First-principles data

We ran r²SCAN on lithium cadmium borate(110) surface (#2) (4.4 Å thick layer) and found that its surface energy is 0.9 J/m². When a neutral vacancy on the uranium sublattice (VU) in potassium uranate (#139) (vs. pure elements, 35 atoms/cell) is calculated with SCAN+rVV10 (remark: doubtful: it includes the strain energy of another functional's geometry), the defect formation energy is 20.7 eV. When InAlAsSb(110) surface (#31) (7.5 Å thick layer) is calculated with N12-SX, the calculated band gap is 1.8 eV. When the (100) surface of Ti2Co2Cu (P4/mbm) (13.3 Å film) is calculated with HSE06, the calculated band gap is 0.0 eV. When La₃Pt₂NiZnSn₂ (#38) is calculated with r2SCAN+rVV10, the energy of formation is -0.9 eV per atom. We ran WC on BaSr₃Pd(110) surface (#36) (22.2 Å thick layer) and found that its work function is 1.0 eV. When Sr₃CoIrO₆ (#167) is calculated with PBEsol, the density of states within about 0.4 eV of the Fermi level is 0.479 states/eV per atom, the spin polarisation near the Fermi level is -53.37 % and the largest spin moment on one atom is 2.623 μB. Measurements on it find an ordered moment of 3.6 μB (for Co, 4 K, neutron powder diffraction). We ran HSE06 on a copper-on-calcium substitution (CuCa) in CaMnF₆ (#148) (1 in every 4 substituted) (remark: doubtful) and found that its calculated widest gap near the Fermi level is 3.598 eV.